compound & symmetry & functional & remark & magnetic moment [μB per atom] & measured \\
\hline
tetragonal Ti$_{2}$Na$_{2}$As$_{2}$O & I4/mmm & SCAN & in its own antiferromagnetic order & 0.00 & - \\
Heusler AlHfNi$_{2}$ & - & DFT-PBE & - & 0.00 & - \\
cochromite (Cr$_{2}$CoO$_{4}$) & - & PBE+D3 & D3 may have made this false & 0.00 & saturation moment per atom 0.01143 μB (normal cubic spinel, single crystal, magnetometry) \\
hexagonal Fe$_{2}$Se$_{3}$O$_{9}$ & P6$_{3}$/m & DFT-PBEsol & in its own antiferromagnetic order & 0.00 & - \\
full-Heusler InHfPd$_{2}$ & - & DFT-PBE & - & 0.00 & - \\
γ′-AlNi$_{3}$ & - & vdW-DF-cx & - & 0.18 & saturation moment per atom 0.0575 μB (L12) \\
cubic Mo$_{3}$Sb$_{7}$ & Im$\bar{3}$m & PBE0 & - & 0.00 & - \\
huebnerite manganese tungstate & - & LAK & in its own antiferromagnetic order & 0.00 & - \\
Heusler MnCo$_{2}$Si & - & B3LYP & - & 1.25 & saturation moment per atom 1.25 μB (Heusler L2_1, low temperature magnetometry) \\
monoclinic Mo$_{2}$S$_{3}$ & P2$_{1}$/m & DFT-HSE06 & - & 0.05 & - \\
β-Nb$_{3}$Br$_{8}$ & - & revPBE+D3 & - & 0.00 & - \\
Ni2TiSn & Fm-3m & vdW-DF-cx & - & 0.00 & - \\
tetragonal Mn$_{2}$BaP$_{2}$ & I4/mmm & AM05 & - & 0.52 & - \\
potassium red bronze (Mo$_{3}$KO$_{9}$) & - & r2SCANh & - & 0.00 & - \\
tetragonal Pd$_{2}$EuSi$_{2}$ & I4/mmm & HSE06+D3 & in its own antiferromagnetic order & 0.00 & - \\
hexagonal MnCsBr$_{3}$ & P6$_{3}$/mmc & DFT-PBEsol & in its own antiferromagnetic order & 0.00 & - \\
hexagonal CuS & - & LAK & - & 0.00 & - \\
Magnéli phase Ti$_{4}$O$_{7}$ & - & revTPSS & - & 0.08 & - \\
rock-salt CrN & Fm-3m & rVV10 & in its own antiferromagnetic order & 0.00 & - \\
CdI2-type TiCl2 & P-3m1 & BLYP & it relaxed far from the starting structure; in its own antiferromagnetic order & 0.00 & - \\
Heusler GaVNi$_{2}$ & - & RPBE & - & 0.00 & - \\
rhodochrosite (MnCO3) & R-3c & DFT-r2SCAN & in its own antiferromagnetic order & 0.00 & - \\
Cu2CoSnS4 & I-42m & BEEF-vdW & in its own antiferromagnetic order & 0.00 & - \\
B2 CoTi & Pm$\bar{3}$m & revTPSS & - & 0.45 & - \\